Simulation summary

When YPd3As2 (space group P-3m1) is calculated with r2SCAN, the CIELAB lightness L* is 68, the CIELAB a* is 3, the CIELAB b* (+ yellow, − blue) is 0.00 and the C* value in CIELAB color space is 3.

We ran r2SCAN on CaLa2Sn2 (space group P4/mbm) and found that its Ca 3d contribution to N(EF) in states per eV per Ca atom is 0.20, its La 5d contribution to N(EF) in states per eV per La atom is 0.63, its La 4f contribution to N(EF) in states per eV per La atom is 0.048, its Sn 5s contribution to N(EF) in states per eV per Sn atom is 0.006 and its Sn 5p contribution to N(EF) in states per eV per Sn atom is 0.13.

When TaPd5Pt6 (space group Immm) is calculated with r2SCAN, the reflectance (λ = 450 nm) is 64 %, the reflectance (λ = 550 nm) is 66 %, the reflectance (λ = 633 nm) is 69 % and the reflectance (λ = 650 nm) is 69 %.

When Cs2LiVS4 (space group Fddd) is calculated with r²SCAN+rVV10 shifted to the HSE06 gap, the refractive index at 589 nm for light polarized along a is 2.39, the n (E ∥ b, λ = 589 nm) is 2.30 and the index of refraction for c-polarized light (589 nm) is 2.26.

We ran r²SCAN+rVV10 on ThAlTlS4 (space group P21/m) and found that its avg. Bader vol. (Tl) is 30.9 Å3, its avg. Bader vol. (Al) is 4.8 Å3, its avg. Bader vol. (Th) is 20.7 Å3 and its avg. Bader vol. (S) is 30.2 Å3.

When ThK2Cl6 (space group P21/c) is calculated with r²SCAN+rVV10, the electron DOS mass mde is 29 m₀, the 300 K effective density of conduction-band states NC is 3.9e+21 cm^-3, the energy offset of the second conduction band from the first is 0.00 eV, the hole mass is 9.1 m₀, the hole density-of-states effective mass is 15 m₀ and the valence-band effective DOS at 300 K is 1.4e+21 cm^-3.

When FeZrSi2 (space group Pnma) is calculated with r2SCAN, the formation enthalpy is -0.6 eV/atom.

When Sr3Si5 (space group Fdd2) is calculated with r2SCAN, the ε″ (interband, 3 eV) is 11 and the ε″ (interband, 5 eV) is 8.1.

We ran r2SCAN on Fe12Y2As7 (space group P-6) and found that its formation enthalpy is -0.3 eV/atom.

We ran r2SCAN on C12H17N3O2 (space group P-1) and found that its r2SCAN band gap without spin-orbit coupling is 2.86 eV.

When Cs3Y2NpTe6 (space group C2/m) is calculated with r²SCAN+rVV10, the magnetic moment per atom is 0.0 μB per atom.

We ran r2SCAN on MgZnAl2 (space group I4/mmm) and found that its size of the Zn NMR quadrupolar coupling CQ is 1.36 MHz, its max. NQR freq. (Zn) is 0.409 MHz, its EFG tensor eigenvalue Vzz for Al is 0.52 ×10²¹ V/m², its asymmetry parameter of the electric field gradient at Al is 0.00, its size of the Al NMR quadrupolar coupling CQ is 1.83 MHz and its max. NQR freq. (Al) is 0.550 MHz.

In experiments on ThCuKS3 (Cmcm), the optical gap is 2.95 eV (at an unstated temperature, by optical spectroscopy) and the band gap is 2.95 eV (optical measurement). We ran HSE06 on ThCuKS3 (space group Cmcm) and found that its theoretical Eg^dir is 3.03 eV, its theoretical band gap in the presence of spin-orbit coupling is 2.98 eV and its theoretical SOC-corrected minimum direct gap is 3.02 eV.

When K3H2Cl (space group P-3m1) is calculated with r²SCAN+rVV10, the conduction-band effective mass is 0.55 m₀.

We ran r2SCAN on Zn2NiFe (space group P4/mmm) and found that its magnetisation μ0M is 0.61 T and its spin polarization of the density of states at the Fermi level is -28 %.

We ran r²SCAN+rVV10 shifted to the HSE06 gap on C13H22O2 (space group Cc) and found that its n (E ∥ b, λ = 589 nm) is 1.63, its real part of the refractive index at 589 nm with the electric field 46° off the a axis is 1.64 and its refractive index (589 nm, 19° from c) is 1.74.